Simulation summary

Calculations on monoclinic TaWN2 (Cm) with GGA-PBEsol yield a DOS near EF (about ±0.4 eV) of 0.403 states/eV per atom.
Calculations on orthorhombic strontium zinc oxide (SrZnO2) (Pnma) with GGA-PBEsol (remark: doubtful: this method may have relaxed the cell to another structure than the given one) yield a mean atomic volume of 13.1 Å³ per atom. As measured, SrZnO2 (Pnma) has a volume of 13.90 Å³/atom (diffraction).
Calculations on modified pyrochlore RbNiCrF6 (Imma) with PBE+U yield an enthalpy of formation of -2.87 eV per atom.
Calculations on monoclinic K2LiCo3F12 (C2/m) with r2SCAN meta-GGA yield a maximum local spin moment of 3.220 Bohr magnetons.
With GGA-PBE, we obtain for trigonal PbCdSe2 (P3m1) an enthalpy of formation of -0.48 eV per atom.
With GGA-PBE, we obtain for periclase (magnesium oxide) a single-crystal elastic constant C44 of 143.3 GPa. Experiment gives it a C44 of 155 GPa (rocksalt (cubic periclase), single crystal, 300 K, Brillouin light scattering).
Calculations on cubic Mn3RhN (Pm-3m) with r2SCAN meta-GGA yield a frequency of the lowest Γ-point optical mode (negative values denote imaginary frequencies) of -169.2 cm-1.
With PET-OMAD-S (machine-learned potential), we obtain for trigonal Al2GaP2As (P3m1) (+3% equibiaxial strain in (10-10)) a strain energy Es of 17.01 meV per atom and an average in-plane normal stress (+ tensile, − compressive) of 4.195 GPa.
Calculations on monoclinic NiAu (C2/m) (-3% (100) biaxial strain, out-of-plane dimension fixed) with EAM (force field) yield a strain energy Es of 28.90 meV per atom and an average in-plane normal stress (+ tensile, − compressive) of -12.05 GPa.
Calculations on cubic BTO (Pm-3m) (uniaxial [111] strain of -1%) with r2SCANh yield a calculated bandgap energy of 2.80 eV. When unstrained BaTiO3 (Pm-3m) is measured, the band gap is 3.41 eV (thermal gap from high-temperature equilibrium conductivity (above 600 C), conductivity minimum vs PO2).
Calculations on lonsdaleite (C) (P63/mmc) (+1.6% biaxial strain in the (0001) plane, other dimensions held) with SevenNet-0 (machine-learned potential) yield a strain energy Es of 9.459 meV per atom and an average in-plane normal stress (+ tensile, − compressive) of 16.13 GPa.
With rVV10, we obtain for trigonal GePb3C3Sn (P3m1) a crystal density of 7.942 g/cm³, an average nearest-neighbor distance ⟨dNN⟩ of 2.356 Å, a unit-cell edge length a of 3.941 Å, a lattice parameter c of 13.20 Å and an average Pb-site bond length (first coordination sphere) of 2.382 Å.
With GGA-PBEsol, we obtain for tetragonal Al2BiSe4 (P4/nnc) a conduction-band effective mass of 0.40 mₑ.
Calculations on cubic AuCu2Ti (F-43m) with GGA-PBEsol yield a mean atomic volume of 14.0 Å³ per atom.
Calculations on rhombohedral La2PbHfO6 (R-3) with GGA-PBEsol yield a single-crystal elastic constant C13 of 44.13 GPa, a single-crystal elastic constant C33 of 121.1 GPa, a single-crystal elastic constant C44 of 39.38 GPa, a ν_VRH of 0.298, a longitudinal acoustic velocity (polycrystalline average) of 4.468 km/s and a polycrystalline shear wave velocity of 2.397 km/s.
Calculations on monoclinic ZrHfSiO6 (P2) (under 0.5 GPa pressure) with GGA-PBEsol yield a calculated lowest direct bandgap of 4.890 eV.